Formula & Space group & System & Method & Remark & Volume [Å³ per atom] & measured \\
\hline
chalcopyrite CuGaS2 & I-42d & - & r2SCAN meta-GGA & - & 18.6 & volume 18.75 Å³/atom (diffraction) \\
LiGdMg$_{2}$ & I4/mmm, #139 & - & PET-OMat-S (machine-learned potential) & doubtful & 25.1 & - \\
CrMo$_{8}$ & I4/mmm, #139 & - & PET-OMAD-S (machine-learned potential) & - & 14.9 & - \\
Au$_{4}$Ni & I4/mmm, #139 & - & r2SCAN meta-GGA & - & 16.1 & - \\
SnIn$_{2}$Cu$_{4}$Ca & R$\bar{3}$m, #166 & - & HSEsol+SOC & - & 19.1 & - \\
SnSTe & F$\bar{4}$3m, #216 & - & TM & - & 27.9 & - \\
Au4Ag2Cd3 & C2/m & -1.6% biaxial strain in the (010) plane & HSE12s & doubtful: the k-mesh, or the interpolation on it, may be too coarse & 18.6 & - \\
Sc4AgZn2Al & C2 & - & DFT (PBEsol) & - & 18.6 & - \\